Simulation summary

1. Hg3Zn3OTe5 (space group P3m1): PBEsol formation energy per atom -0.18 eV per atom
2. CoPt2PdSi4 (cobalt platinum palladium silicide) (space group Pm): PBE formation energy per atom -0.62 eV per atom
3. hexagonal V2N: optB88-vdW (remark: doubtful: it includes the strain energy of another functional's geometry) formation energy per atom -1.09 eV per atom [lab value: formation enthalpy -264.5 kJ/mol (298 K)]
4. Ni8Pb2Sb (nickel lead antimonide) (space group P4/mmm): PBE formation energy per atom 0.10 eV per atom
5. MgGeO2 (space group Cmc2_1): vdW-DF-cx formation energy per atom -1.96 eV per atom
6. HfTa4C5 (hafnium tantalum carbide) (space group R-3m): PET-OMat-S (machine-learned potential) formation energy per atom -0.73 eV per atom
7. Ti3Hf2Zr3Si8 (space group Pmm2): PET-OMat-S (machine-learned potential) formation energy per atom -0.51 eV per atom
8. B4N3P (space group Pmm2): LDA (remark: doubtful: it includes the strain energy of another functional's geometry) formation energy per atom -0.72 eV per atom
9. TaNbMoP3 (space group Amm2): r2SCAN formation energy per atom -0.92 eV per atom
10. RuAgCuIn (space group Pmmm): PBEsol formation energy per atom 0.15 eV per atom
11. 3R-GaSe: LDA formation energy per atom -0.57 eV per atom [lab value: GaSe (P-6m2): formation enthalpy -159 kJ/mol, or -0.824 eV/atom (298 K)]
12. Th-Ni compound ThNi2 (space group Fd-3m): AM05 formation energy per atom -0.37 eV per atom
13. CrTiCN (space group Cm): revTPSS (remark: doubtful: it includes the strain energy of another functional's geometry) formation energy per atom -0.83 eV per atom
14. Mg3Al2SnO8 (magnesium aluminum tin oxide) (space group Cm): PBEsol formation energy per atom -2.63 eV per atom
15. D022 ZrAl3: PBE formation energy per atom -0.47 eV per atom [lab value: ZrAl3 (D023 tetragonal (tI16), I4/mmm): formation enthalpy -206.4 kJ/mol (298 K, solution calorimetry in liquid Al)]
16. BaSr2Nb3O9 (barium strontium niobium oxide) (space group P4/mmm): MACE-MPA-0 (machine-learned potential) formation energy per atom -2.91 eV per atom
17. Al2GaP3 (space group Cc): revPBE (remark: doubtful: it includes the strain energy of another functional's geometry) formation energy per atom -0.56 eV per atom
18. GdTiO3 (gadolinium titanium oxide) (space group Pm-3m): PBEsol formation energy per atom -3.21 eV per atom
19. MnCoGa2 (space group P4/mmm): PET-OMat-S (machine-learned potential) formation energy per atom -0.20 eV per atom
20. ordered Cd0.5Mg0.5Te (space group P-6m2): LDA (remark: doubtful: it includes the strain energy of another functional's geometry) formation energy per atom -0.34 eV per atom
21. YGaO3 (space group R32): PBE formation energy per atom -2.55 eV per atom
22. LiVC2O6 (space group R32): PBE+D2 (remark: doubtful: it includes the strain energy of another functional's geometry) formation energy per atom -1.71 eV per atom
23. ordered W0.5Mo0.5N (space group Pnnm): PBE formation energy per atom -0.31 eV per atom
24. MoReS4 (molybdenum rhenium sulfide) (space group P-6m2): r2SCAN+rVV10 (remark: doubtful: it includes the strain energy of another functional's geometry) formation energy per atom -0.71 eV per atom
25. Ge2SiC (space group P-6m2): WC (remark: doubtful: it includes the strain energy of another functional's geometry) formation energy per atom 1.31 eV per atom
26. B1 NaCl: PET-MAD-S 1.6 (machine-learned potential) formation energy per atom -2.11 eV per atom [lab value: formation enthalpy -2.131 eV/atom (cubic, 298 K)]
27. InSbSe3 (space group R3m): LDA formation energy per atom -0.38 eV per atom
28. HfWTi2Si4 (space group Pm): LAK (remark: doubtful: it includes the strain energy of another functional's geometry) formation energy per atom -0.50 eV per atom
29. V7Ni6B8 (vanadium nickel boride) (space group P6/m): PBE formation energy per atom -0.55 eV per atom
30. ordered GaAs0.625Sb0.375 (space group Cm): vdW-DF-cx formation energy per atom -0.22 eV per atom
31. MnZnTe2 (manganese zinc telluride) (space group P-4m2): PBE (remark: not the ground state; doubtful: it includes the strain energy of another functional's geometry) formation energy per atom -0.26 eV per atom
32. wurtzite-derived Zn3MoN4: LDA (remark: doubtful: it includes the strain energy of another functional's geometry) formation energy per atom -0.47 eV per atom